Simulation summary

## Ba2RuRhSi2 in P-4m2, no. 115
DFT-HSE06 results
remark: doubtful: it relaxed to a cell whose proportions differ from the given one's by over 8%
cell volume per atom: 28.6 A^3/atom

## Sr2Mg3O5 in Immm, no. 71, +1.6% axial strain along [001] at fixed cross-section
SevenNet-l3i5+D3(BJ) (machine-learned potential) results
remark: without LO-TO splitting
highest Γ-point phonon frequency: 558 cm-1

## Cd3Zn2SeS3Te in Cm, no. 8
Stillinger-Weber (force field) results
arithmetic mean of the Voigt and Reuss shear moduli: 33.44 GPa
aggregate Young's modulus Y (VRH): 86.02 GPa
Γ-point frequency of the computational cell's topmost phonon branch: 424.8 cm-1
mixing energy relative to Cd3Zn2Se4Te and Cd3Zn2S4Te in the Imm2 structure: 5.495 meV/atom
Voigt-Reuss-Hill Poisson ratio ν_VRH: 0.286
polycrystalline P-wave velocity: 4.663 km/s

## V4ReCu3As4 in I4mm, no. 107
DFT-r2SCAN results
remark: doubtful: the cell and its end members may not have kept one structure
mixing energy relative to VCuAs and VReAs in the P4/nmm structure: -25.42 meV/atom

## Ag3Pt5 in Amm2, no. 38
r2SCAN-L results
electronic density of states near the Fermi level (within about 0.4 eV): 0.828 states/eV per atom

## bismuth selenobromide in P2_1/m, no. 11
revTPSS results
calculated minimum vertical band gap: 1.753 eV
measured: BiSeBr (Pnma): smallest direct gap 1.54 eV (film, room-temperature photoluminescence peak)

## BaSr5Si2O10 in Fmm2, no. 42, -1.2% equibiaxial strain in (001)
evGW@r2SCAN results
calculated VBM–CBM gap: 6.15 eV

## Ca2CdIBr5 in Cm, no. 8
HLE17 results
calculated minimum vertical band gap: 3.588 eV

## Ti2Pd2GeSi in R3m, no. 160, +2.4% equibiaxial strain in (0001)
PET-OMat-S (machine-learned potential) results
cell volume per atom: 17.8 A^3/atom

## tetragonal silver indium selenide, +0.5% equibiaxial strain in (110)
r2SCANh results
cell volume per atom: 28.1 A^3/atom
measured: unstrained AgInSe2 (I-42d): volume 27.27 Å³/atom (diffraction)

## rutile lead dioxide
vdW-DF3-opt2 results
calculated VBM–CBM gap: 0.00 eV
measured: optical gap 1.7 eV (β)

## IrIn6 in P4/mmm, at 2 GPa
DFT-r2SCAN results
ΔV/V_0: -3.080 %

## In5GaAs2Bi4 in C2
DFT-r2SCAN results
remark: without LO-TO splitting
highest Γ-point phonon frequency: 204 cm-1

## Sn2PbSiO8 in C2/m, no. 12
mTASK results
electron band mass: 0.25 mₑ

## RaSrO2 in R-3m
r2SCAN+D3(BJ) results
ε_∞ (isotropic average): 3.811
long-wavelength refractive index n_∞ averaged over polarisation directions: 1.952
birefringence (n_e − n_o): -0.006

## CsMg4PAs2 in P4/mmm, no. 123
DFT-PBEsol results
cell volume per atom: 25.7 A^3/atom